Simulation summary

r2SCAN meta-GGA predicts that ZnIn3AsTe4 (P1) (P1-ordered, unlike-pair fraction 39%) has an energy relative to the P1 ordering with 50% unlike pairs of 8.112 meV/atom.

HSEsol gives RuCo2CuRh2Al6 (Pmm2) a volume per atom of 12.2 Å3/atom.

DFT (PBEsol) gives yttrium oxyorthogermanate (Y2GeO5) (C2/c) a heat of formation of -3.04 eV per atom.

RPA@r²SCAN predicts that calcium titanium sulfide (CaTiS3) (Pm-3m) has a heat of formation of -1.58 eV per atom.

MACE-MPA-0 (machine-learned potential) gives Pt2Ir3Al5 (P4/mmm) an elastic stiffness constant C44 of 81.80 GPa, a VRH Poisson's ratio of 0.342, a polycrystalline longitudinal sound velocity of 5.247 km s⁻¹, an aggregate shear-wave velocity V_S of 2.574 km s⁻¹ and an elastic-constant Debye temperature T_D of 355.9 K.

TASK gives cadmium metastannate (CdSnO3) (R32) (R3-ordered, unlike-pair fraction 75%) a calculated electronic band gap of 2.00 eV. When CdSnO3 (Pnma) is measured, the optical gap is 3.0 eV (at an unstated temperature).

r2SCAN meta-GGA predicts that NpRh2Ge2 (I4/mmm) (uniaxially strained by +1.5% along [001]) has a mean density of states in a window of roughly ±0.2 eV centred on E_F of 0.487 states/eV per atom, an electron spin polarization in an energy window around E_F of 14.97 %, a largest atomic spin magnetic moment of 3.973 Bohr magnetons, a strain energy E_s of 1.691 meV/atom and a uniaxial stress (tension positive) of 2.066 GPa.

MACE-MPA-0+D3(BJ) (machine-learned potential) gives Ba2BiSb3Se8 (Cm) a lowest zone-center optical phonon frequency (negative if imaginary) of -63.21 cm-1.

DFT (PBEsol) gives ZnGeP2 (Fdd2) a strong-absorption edge at α = 10 × 10⁴ cm⁻¹ of 1.957 eV, a power reflection coefficient at 589 nm of 44.58 %, a n at 589 nm of 4.803, a n at 193 nm of 1.365 and an imaginary refractive index (193 nm) of 2.626. In experiments on ZnGeP2 (chalcopyrite, I-42d), the refractive index is 3.09.

PET-OMat-S (machine-learned potential) gives copper germanium selenide (Cu2GeSe3) (Cmc2_1) ((010) in-plane biaxial strain of -0.5%) a volume per atom of 22.1 Å3/atom. In the lab, unstrained Cu2GeSe3 (Cc) shows a volume of 21.48 Å³/atom (293 K, diffraction).

DFT-LDA gives Co6PdCu (Pmm2) (remark: doubtful: it includes the strain energy of another functional's geometry) a heat of formation of 0.08 eV per atom.

r²SCAN+D3(BJ) gives V2Pt2Se7Te (P3m1) (spins alternating (10-10) planes) a mass per unit volume of 7.437 g/cm³ and a mean nearest-neighbour (NN) spacing of 2.518 angstrom.